Simulation summary

[MACE-MPA-0 (machine-learned potential)] RuNi2Cu2 (space group Imm2): Hill shear modulus = 71.11 GPa, aggregate Young's modulus Y (VRH) = 187.7 GPa, Voigt-Reuss-Hill Poisson ratio ν_VRH = 0.320, longitudinal wave velocity of the polycrystalline aggregate = 5.307 km/s, vt (polycrystal) = 2.731 km/s, θD from the mean sound velocity = 397.3 K
[DFT (LDA)] ScMn2 (space group Fd-3m) (remark: doubtful): mean atomic volume = 13.0 A^3/atom
[DFT (PBEsol)] Cd3Zn4Te7 (space group Cm): vt (polycrystal) = 1.810 km/s, θD from the mean sound velocity = 193.2 K
[BEEF-vdW] InBiS2 (space group P2/c) (remark: doubtful: it includes the strain energy of another functional's geometry): heat of formation = -0.40 eV per atom
[DFT (r2SCAN)] CrMnAl (space group I4mm): θD from the mean sound velocity = 691.6 K
[DFT (PBEsol)] LuTaO4 (space group I41/a), at 20 GPa: mean atomic volume = 10.5 A^3/atom [experiment: LuTaO4 (P2/c) at ambient pressure: volume 11.92 Å³/atom (diffraction)]
[hybrid DFT (HSE06)] fergusonite YNbO4 (space group C2/c), -0.75% biaxial strain in the (010) plane: lattice parameter a = 6.981 Å, lattice constant b = 11.03 Å, cell length c = 5.028 Å, theoretical density = 5.628 g/cc, average nearest-neighbor distance = 1.938 Å, minimum distance from Nb to its nearest neighbors = 1.840 Å [experiment: YNbO4 (C2/c): a = 7.645, b = 10.999, c = 5.317 Å (structure refinement by Weitzel & Schröcke, on the paper's own axes); unstrained YNbO4 (C2/c): density 5.52 g/cm³]
[DFT (r2SCAN)] NiAg2CuIn2 (space group P3m1), -1.5% (0001) biaxial strain: strain perpendicular to the (0001) plane = 1.559 %
[PET-OMat-S (machine-learned potential)] L10 CoPt, -0.75% (001) biaxial strain: strain energy = 1.445 meV/atom, average in-plane stress (σxx + σyy)/2 (tensile > 0) = -2.338 GPa
[SCAN] SnS2, sheet, +1% biaxial strain in its plane: calculated Eg^dir = 2.171 eV
[MS0] open-framework Si (Si24) (space group Cmcm), +0.8% uniaxial strain along [001]: effective mass of electrons = 0.32 m_e [experiment: unstrained Si (phase not stated): electron mass 0.19 m_e (smallest effective mass)]
[PET-OMat-S+D3(BJ) (machine-learned potential)] K2Sb2TeSe3 (space group P1): minimum optical phonon frequency ω_min at the Γ point (imaginary modes negative) = 33.83 1/cm
[DFT (PBEsol)] Zn2HgS2Te (space group Cm): K0 = 62 GPa
[SevenNet-0 (machine-learned potential)] AgZnPO4 (space group I-4): minimum optical phonon frequency ω_min at the Γ point (imaginary modes negative) = 49.39 1/cm
[v2-sregTM] PtSi4 (space group Ccce), P = 5 GPa: density of states within about 0.2 eV of the Fermi energy = 0.105 states/eV per atom
[hybrid DFT (HSE06)] lonsdaleite germanium, +1.5% (11-20) biaxial strain: calculated E_gap = 0.33 eV
[SevenNet-l3i5 (machine-learned potential)] ReMoO6 (space group P4/mmm): minimum optical phonon frequency ω_min at the Γ point (imaginary modes negative) = -189.2 1/cm
[DFT (r2SCAN)] PuSi3 (space group Pm-3m) (remark: not the ground state): magnetization M = 1.17 μ_B/atom
[hybrid DFT (HSE06)] Pb4Cd2TeSSe4 (space group C2), +0.8% (100) biaxial strain: d_max from Se to its first coordination shell = 3.212 Å
[DFT (r2SCAN)] TiMn2Ga (space group Fm-3m) (remark: doubtful): theoretical density = 6.601 g/cc, average nearest-neighbor distance = 2.649 Å, lattice parameter a = 6.117 Å, average distance from the Mn site to its 8 nearest neighbors = 2.649 Å
[DFT (PBEsol)] Mn2Fe5Ga (space group I4/mmm): heat of formation = -0.01 eV per atom
[DFT (r2SCAN)] RuPd2NiSi4 (space group Pm): minimum distance from Ru to its nearest neighbors = 2.424 Å, d_max from Ru to its first coordination shell = 2.511 Å
[B3LYP] Pb5SnS3Te3 (space group P3m1), uniaxial ε_[0001] = +2.4%, ε⊥ = 0: calculated E_gap = 1.26 eV
[hybrid DFT (HSE06)] Ca8Bi3PO2 (space group Amm2): calculated Eg^dir = 1.927 eV